Computed values

## ScInAl₂O₆ (R3)
DFT (PBEsol) results
theoretical widest gap near the Fermi level: 3.497 eV
theoretical gap between filled and empty levels: 3.497 eV

## Na₂Se (I4/mmm)
DFT-LDA results
theoretical band gap: 2.12 eV

## Ga-I, (010) slab, 15.5 Å thick film
r2SCAN+D3(BJ) results
remark: doubtful
density of states within about 0.2 eV of the Fermi level: 0.496 states/eV per atom

## NaPb3 (Pm-3m), (111) surface, 11.2 Å film
r2SCAN meta-GGA results
work function: 3.42 eV

## Cs₄Sb₃P₃ (Cm)
PET-OMat-S (machine-learned potential) results
volume: 45.3 Å³/atom

## L12 Ag₃In
PET-OMat-S (machine-learned potential) results
volume: 19.0 Å³/atom
experiment: volume = 17.79 Å³/atom (diffraction)

## Ti₂RuCu (P4/mmm)
DFT (PBEsol) results
volume: 14.1 Å³/atom

## BiRuO3 (R3c), Cd substituting for Bi, 1 in 6
DFT (PBEsol) results
density of states within about 0.4 eV of the Fermi level: 0.624 states/eV per atom